Benchmark for C14H14Cl2HgN2O (P-1)

Volume
- lab: 11.55 Å³/atom (293 K, diffraction)
- calculated, r2SCAN+rVV10: 10.76 Å³/atom
- calculated, rVV10: 10.87 Å³/atom
- calculated, HSE06+D3: 11.2 Å³/atom
- calculated, r2SCAN+D3(BJ): 10.89 Å³/atom
- calculated, PET-MAD-S 1.6+D3(BJ) (machine-learned potential): 10.97 Å³/atom